[PBEsol] Mo₃Cr₆V₃Ge₄ (space group P1, triclinic): volume = 13 Å³/atom
[PET-OMat-S (machine-learned potential)] Ga2Al2Te3Se3 (space group P1): volume = 29 Å³/atom
[r²SCAN+D3(BJ)] NbSc₂NaN₄ (space group Fmm2, orthorhombic): volume = 11 Å³/atom
[SevenNet-0 (machine-learned potential)] Ru₄CaBa₃O₁₂ (space group Amm2, orthorhombic): volume = 13 Å³/atom
[r2SCAN] Ti₆NO₂ (space group P3̄1m, trigonal): volume = 12 Å³/atom
[PBEsol] Sn₅Se₄ (space group P2₁/c, monoclinic): volume = 28 Å³/atom
[SevenNet-l3i5 (machine-learned potential)] SrTiO3 (space group P21/m): volume = 17 Å³/atom; vs lab value: SrTiO3 (Pm-3m): volume = 11.91 Å³/atom (diffraction)
[r²SCAN+D3(BJ)] SnVS₂Se₂ (space group P2/m, monoclinic): volume = 22 Å³/atom
[r2SCAN] SrAl2Ge2 (space group Fmmm) (remark: doubtful: it relaxed to a cell whose proportions differ from the given one's by over 8%): volume = 22 Å³/atom
[SevenNet-0 (machine-learned potential)] Ca₄S₃ (space group R3̄m, rhombohedral): volume = 27 Å³/atom
[r²SCAN+D3(BJ)-ATM] Sn₃HgSbAs (space group P2₁/m, monoclinic): volume = 26 Å³/atom
[r²SCAN+rVV10] Ni₂PtB (space group Cmcm, orthorhombic): volume = 10 Å³/atom